We ran PBEsol on ScVC2 in R-3m ((0001) plane strained biaxially by +0.75%) and found that its density of electronic states g(E) within roughly 0.2 eV on either side of the Fermi level is 0.225 states/eV per atom and its Fermi-surface average of v_F is 3.934 10⁵ m/s.

We ran WC on beta-nickel monoaluminide (under 8 GPa pressure) and found that its density of electronic states g(E) within roughly 0.2 eV on either side of the Fermi level is 0.392 states/eV per atom and its Fermi-surface average of v_F is 7.607 10⁵ m/s.

We ran PBE on Li2TaNbO6 in R3 and found that its mean atomic volume is 10.8 Å³ per atom.

When ordered La5Ge1.5Si1.5 in P-62m is calculated with rev-vdW-DF2, the density of electronic states g(E) within roughly 0.4 eV on either side of the Fermi level is 0.992 states/eV per atom.

We ran r2SCAN on cupric oxide (CuO) in F-43m and found that its mean atomic volume is 11.2 Å³ per atom. Measurements on CuO (C2/c) find a volume of 10.13 Å³/atom (diffraction).

We ran MACE-MPA-0 (machine-learned potential) on Zr6TiTe2 in P-62m and found that its formation energy per atom is -0.45 eV/atom.

We ran PBEsol on GaBP2 in P3m1 (remark: doubtful: the gap is so narrow that the bands may be inverted) and found that its hole effective mass (harmonic mean over directions) is 0.324 m0.

We ran HSE06@PBE on ordered In0.5Ga0.5P in Cm and found that its theoretical direct gap E_g,dir is 1.484 eV. As measured, In0.5Ga0.5P (alloy, F-43m) has a band gap of 1.9 eV (298 K, direct, random alloy (disordered Ga/In)).

We ran PET-OMat-S (machine-learned potential) on Sn2GeSi3N8 in C2 (remark: without LO-TO splitting) and found that its highest phonon wavenumber at q = 0 (without LO–TO splitting) is 874 cm⁻¹.

We ran PBEsol on LiBiWO6 in Imma and found that its formation energy per atom is -1.58 eV/atom.

We ran PBE on Ba3ZrTi2O9 in Cmmm and found that its formation energy per atom is -3.18 eV/atom.

When copper(II) selenide (CuSe) in Fm-3m is calculated with revTPSS, the mean atomic volume is 16.3 Å³ per atom. As measured, CuSe (P63/mmc) has a volume of 19.31 Å³/atom (diffraction).

We ran EAM (force field) on Pt2CuAl in P4/mmm ((100) plane strained biaxially by +0.5%) and found that its elastic strain energy is 0.415 meV per atom and its half-trace of the in-plane stress tensor (compression negative) is 0.944 GPa.

We ran PBE on a nanosheet of MoSTe (isotropic in-plane strain of +1.5%) (remark: doubtful) and found that its electron affinity χ is 3.58 eV.

We ran PBEsol on PdFe2 in C2/c and found that its net magnetization is 1.92 μB/atom.

We ran r2SCAN on AuAlO2 in P4/mmm and found that its Fermi-surface average of v_F is 2.194 10⁵ m/s.

When ordered Mg0.25Zn0.75O in I-42m ((100) plane strained biaxially by +3%) is calculated with HSE06@PBE, the theoretical E_g is 2.84 eV. In the lab, Mg0.25Zn0.75O (alloy, P63mc) shows a band gap of 3.83 eV (film, optical absorption).

We ran HSE06@PBE on NaMg4LaSb4 in P2/m and found that its theoretical direct gap E_g,dir is 0.934 eV.

When Re2Co21B6 in Fm-3m is calculated with PBE, the mean atomic volume is 9.8 Å³ per atom. Measurements on Re2Co21B6 (Fm-3m) find a volume of 10.02 Å³/atom (diffraction).

We ran PBEsol on Y2Mn2S7 in Fd-3m (moments aligned ferromagnetically) and found that its unit-cell parameter a is 11.92 Å, its theoretical density is 4.014 g/cm^3 and its mean distance to the closest neighbouring atom is 2.391 Å.

When Co2PtSi6 in Immm (on the lattice of Co2NiSi6) is calculated with PW91, the theoretical E_g is 0.00 eV.

We ran PBE+D3(BJ) on ordered WSe1.5Te0.5 in P-3m1 (P-3m1 ordered phase, 24% dissimilar pairs) and found that its hole effective mass (harmonic mean over directions) is 1.356 m0 and its configurational energy relative to the ordered P3m1 structure containing 6% unlike pairs is 1.048 meV per atom.

When SiO2 in Pna21 (+0.8% uniaxial strain along [001]) is calculated with HSE06@PBE, the theoretical E_g is 7.52 eV. Experiment gives unstrained SiO2 (hexagonal, P3121) a band gap of 8.9 eV (direct).

We ran PBE on SrLi4CTe in R3m (remark: without LO-TO splitting) and found that its highest phonon wavenumber at q = 0 (without LO–TO splitting) is 490 cm⁻¹.

When ordered Ga0.2Al0.8As in I-4 is calculated with PBE, the theoretical density is 3.887 g/cm^3, the mean distance to the closest neighbouring atom is 2.482 Å, the unit-cell parameter a is 9.070 Å, the lattice parameter c is 5.736 Å and the average of the 4 shortest interatomic distances from the As site is 2.484 Å.

We ran LDA on cristobalite-type BAsO4 in I-4 (+3% biaxial strain in the (110) plane) and found that its theoretical E_g is 4.79 eV.

We ran r2SCAN on Sr2HfTiO6 in P4/mmm (-1% uniaxial strain along [100]) and found that its lattice parameter c is 4.038 Å, its theoretical density is 6.431 g/cm^3, its mean distance to the closest neighbouring atom is 2.137 Å, its shortest center-to-vertex distance in the O coordination polyhedron is 1.943 Å, its maximum first-shell bond length around oxygen is 2.046 Å and its average Poisson strain is 0.255 %.

We ran GW (G₀W₀@PBEsol) on SnSi3C4 in P3m1 (+1.5% biaxial strain in the (0001) plane) and found that its theoretical direct gap E_g,dir is 3.445 eV.

We ran MACE-MPA-0+D3(BJ) (machine-learned potential) on TiSiC2 in P3m1 (+2% biaxial strain in the (0001) plane) and found that its elastic strain energy is 10.98 meV per atom and its half-trace of the in-plane stress tensor (compression negative) is 7.237 GPa.

When 1T-tin diselenide (+6.75% shear deformation between [11-20] and [1-100]) is calculated with HSE06, the theoretical direct gap E_g,dir is 1.552 eV. As measured, unstrained SnSe2 (CdI2 type, P-3m1) has a smallest direct gap of 1.97 eV (single crystal, 77 K, allowed direct transitions, optical absorption edge).

When Fe7Sn4 in P-6m2 is calculated with PBEsol, the theoretical E_g is 0.00 eV.

We ran PBEsol on Pb2SnTiO6 in Amm2 and found that its unit-cell parameter a is 3.995 Å, its b is 7.966 Å, its lattice parameter c is 8.235 Å, its theoretical density is 8.579 g/cm^3, its mean distance to the closest neighbouring atom is 2.045 Å and its shortest center-to-vertex distance in the Ti coordination polyhedron is 1.791 Å.